Computed values

Task: estimate the MACE-MPA-0 (machine-learned potential) result for ordered Ba0.5Sr0.5TiO3 (#160).
Answer: cell volume per atom 12.9 Å³ per atom

Q: What does DFT (PBEsol) give for YNbO4 (#4)?
A: The cell volume per atom is 11.7 Å³ per atom.
Experiment gives YNbO4 (C2/c) a volume of 12.22 Å³/atom (diffraction).

Q: What does SevenNet-l3i5+D3(BJ) (machine-learned potential) give for Tl2O (#166)?
A: The cell volume per atom is 23.1 Å³ per atom.
Experimentally, it has a volume of 22.51 Å³/atom (diffraction).

Q: What does PET-OMat-S+D3(BJ) (machine-learned potential) give for InN (#216)?
A: The cell volume per atom is 15.8 Å³ per atom.
In experiments on InN (P63mc), the volume is 15.39 Å³/atom (diffraction).